Computed values

When monoclinic PdB3 in #12 is calculated with r²SCAN, the ρ is 6.54 g cm⁻³, the E_compound − E_competing phases is 292 meV per atom, the cohesive energy of the solid is 5.48 eV/atom and the DOS at EF is 0.13 per eV per atom.
We ran r2SCAN+rVV10 on orthorhombic TlBaF5 in #31 and found that its magnetization M is 0.00 μ_B/atom.
We ran r²SCAN on hexagonal Zr2Zn2Sn in #194 and found that its ρ is 6.89 g cm⁻³, its E_compound − E_competing phases is 185 meV per atom, its cohesive energy of the solid is 3.82 eV/atom and its DOS at EF is 0.61 per eV per atom.
We ran r²SCAN on triclinic K3MgHf2Ti2Te10 in #2 and found that its calculated energy band gap is 0.25 eV.
When trigonal MgAs2O6 in #162 is calculated with r2SCAN+rVV10, the bulk modulus is 157 GPa.
We ran r²SCAN on SrInRuO5 in Fddd and found that its formation energy from the elements is -1.89 eV/atom.
We ran a test of r2SCAN's magnetic order (no splitting calculated) on monoclinic NaRuSiO5 in #15 and found that its mean altermagnetic spin-splitting energy calculated with the HSE06 hybrid functional is 0.000 eV.
When a (111)-oriented orthorhombic CoO2H surface in #60 (ISPIN = 1) is calculated with r2SCAN+rVV10 (remark: may be polar), the surface energy σ is 1.94 J/m².
When hexagonal V3MoC4 in #194 is calculated with r²SCAN, the bulk modulus is 323 GPa.
In the lab, LiMnO2 (Pmmn) shows a formation enthalpy of -839.4 kJ/mol (powder, 300 K). When tetragonal LiMnO2 in #88 is calculated with r2SCAN+U, the formation energy from the elements is -2.16 eV/atom.
We ran HSE on tetragonal AuInSe2 in #84 and found that its calculated Eg (direct) is 3.46 eV and its bandgap calculated with spin–orbit coupling (SOC) is 3.07 eV.
We ran r2SCAN+rVV10 on a (312)-oriented tetragonal ZrNbCo4Sn2 surface in #123 and found that its surface energy σ is 2.43 J/m².